DFT results

We ran PBEsol on the (110) surface of AlN (F-43m) (9.3 Å film) and found that its ionization energy is 5.73 eV. Measurements on AlN (P63mc) find an ionisation energy of 9.5 eV (air-exposed epitaxial film, unchanged after sputter and anneal, synchrotron ARUPS). When fcc nickel(001) surface (slab thickness = 10.4 Å) is calculated with PBEsol, the work function is 5.05 eV. As measured, the (001) surface of Ni (Fm-3m) has a work function of 5.22 eV ((001) face). We ran PBEsol on CPV2 MAX phase(11-20) surface (slab thickness = 6.1 Å) and found that its mean distance to the nearest neighbour is 2.065 Å, its distance between the film's outermost nuclei is 5.037 Å and its shortest distance between two atoms is 1.954 Å. We ran PBE on the (11-20) surface of GeSiCSn (R3m) (7.5 Å film) and found that its mean distance to the nearest neighbour is 2.065 Å, its distance between the film's outermost nuclei is 6.819 Å and its shortest distance between two atoms is 1.797 Å. When a sheet of α-GeSe (Pnma) (1 layer) is calculated with PBE0@PBE, the calculated band gap is 2.21 eV. In experiments on GeSe (Pnma), the band gap is 1.26 eV (nanostructure, 4 layers, diffuse reflectance). When BaLi4P2(110) surface (I4_1/amd) (slab thickness = 8.2 Å) is calculated with PBEsol, the mean distance to the nearest neighbour is 2.439 Å, the distance between the film's outermost nuclei is 6.598 Å and the shortest distance between two atoms is 2.261 Å. When CdFeCoSb2P6O24 (R3) is calculated with PBE, the largest spin moment on one atom is 4.071 μB. We ran LDA on a P atom occupying a Se lattice site (next to 3 Mo) in Mo3S6Se2W (P3m1) (x_P = 16.7%) (remark: doubtful) and found that its net spin moment of the cell is 0.305 μB and its largest spin moment on one atom is 0.040 μB. We ran LDA on a (10-10) film of AuCuSb2 (about 11 Å thick, with In for the outermost Sb) and found that its work function is 4.24 eV. We ran PBE+D3(BJ) on the neutral Ge vacancy (next to 3 Ge and 1 Si) in GeSiSn (P3m1) (periodic cell with 36 atoms) (remark: doubtful) and found that its net spin moment of the cell is 0.384 μB and its largest spin moment on one atom is 0.075 μB. We ran RPBE on WRuO4 (Cmmm) and found that its density of states within about 0.2 eV of the Fermi level is 0.461 states/eV per atom. When B3N2P (Cm) is calculated with MACE-MPA-0 (machine-learned potential) (remark: doubtful), the lowest optical phonon at the zone centre (negative if imaginary) is 121.7 cm⁻¹. When a Nb atom occupying a Ti lattice site (site 5 of 6) in N2O3Ti3 (Cm) (x_Nb = 16.7%) is calculated with r²SCAN (remark: doubtful: the moment doesn't fit the electron count, so bands are partly filled on this k-mesh), the net spin moment of the cell is 0.520 μB and the largest spin moment on one atom is 0.127 μB. When the (010) surface of AgCuS (Pnma) (5.9 Å film) is calculated with PBEsol, the ionization energy is 5.37 eV. When a (10-11)-oriented slab of NaNbO3 (sodium metaniobate) (~9 Å thick) is calculated with PBEsol, the ionization energy is 6.45 eV. We ran HSE06@PBE on phenacite-type trigermanium tetranitride(0001) surface (slab thickness = 4.7 Å) and found that its ionization energy is 6.93 eV. We ran PBEsol on AsLi2O12SbSr6 (R-3) and found that its density is 5.206 g/cm³, its mean distance to the nearest neighbour is 2.095 Å, its lattice constant a is 9.630 Å, its lattice constant c is 11.06 Å, its mean distance from Sb to its 6 nearest neighbours is 2.002 Å and its mean distance from As to its 6 nearest neighbours is 1.883 Å. We ran PBE on the (001) surface of Fe (Fm-3m) (3.4 Å film) and found that its density of states within about 0.2 eV of the Fermi level is 0.851 states/eV per atom, its spin polarisation near the Fermi level is -38.10 % and its largest spin moment on one atom is 2.616 μB. When Ga2NbSc(110) surface (P4/mmm) (slab thickness = 10.2 Å) is calculated with PBE, the work function is 3.69 eV. When cubic BAs (F-43m) is calculated with PBEsol, the volume is 13.6 Å³/atom. Experimentally, it has a volume of 13.63 Å³/atom (diffraction). We ran PBEsol on a (001) slab of Ta (elemental tantalum) (Pm-3n) (slab thickness = 8.5 Å) and found that its mean distance to the nearest neighbour is 2.629 Å, its distance between the film's outermost nuclei is 7.699 Å and its shortest distance between two atoms is 2.521 Å. We ran SCAN on an atomically thin sheet of Sb2S3 (diantimony trisulfide) and found that its calculated widest gap near the Fermi level is 1.393 eV and its calculated gap between filled and empty levels is 1.393 eV. When a Ru atom occupying a vanadium lattice site in C15 V2Zr (Fd-3m) (site fraction 1/16) is calculated with LDA (remark: doubtful: it includes the strain energy of another functional's geometry), the substitution energy is -1.93 eV. We ran HSE06 on Al4AsP2Sb(11-20) surface (R3m) (slab thickness = 8.1 Å) and found that its calculated smallest direct gap is 1.899 eV.